Computed values

| compound | space group | system | method | calculated energy band gap [eV] | measured |
|---|---|---|---|---|---|
| MgLaNi4 | F-43m | - | HSE06 hybrid DFT | 0.00 | band gap 0 eV (a metal, no gap) |
| InPS3Se | P1 | +1.5% uniaxial strain along [001] | evGW@r2SCAN | 3.83 | - |
| BaLa2Cu | P4mm | on the lattice of BaLa2Ag | DFT (PBEsol) | 0.00 | - |
| Sc2Ge | P63/mmc | - | HSE12+SOC | 0.00 | - |